Simulation summary

DFT-HSE06 predicts that vanadium-site Mo (Mo_V) in mcbirneyite (copper(II) orthovanadate) (sublattice concentration 1/4) (remark: doubtful) has a computed width of the largest electronic gap close to E_F of 0.526 eV. When undoped Cu3V2O8 (P-1) is measured, the band gap is 2.18 eV (powder, diffuse reflectance).
optB88-vdW gives La2GeI2 (space group R-3m) a computed width of the largest electronic gap close to E_F of 0.416 eV and a computed E_LUMO − E_HOMO of 0.416 eV.
DFT-HSE06 gives Al-site Ga (Ga_Al) (next to 3 P and 1 Si) in AlSiP (space group P3m1, trigonal) (sublattice concentration 1/18) a computed width of the largest electronic gap close to E_F of 1.795 eV and a computed E_LUMO − E_HOMO of 1.795 eV.
AM05+SOC gives the francium sodium thallium chloride Fr2NaTlCl6 (space group Fm-3m, cubic) (remark: doubtful) a computed width of the largest electronic gap close to E_F of 2.717 eV.